According to r2SCANh, Rb4NaNb5O15 (Pm) has a volume of 13.5 Å³/atom. According to r2SCAN, tetragonal Cu₃PSe₄ (I-42m) has a volume of 20.4 Å³/atom. As measured, Cu3PSe4 (Pmn21) has a volume of 20.39 Å³/atom (diffraction).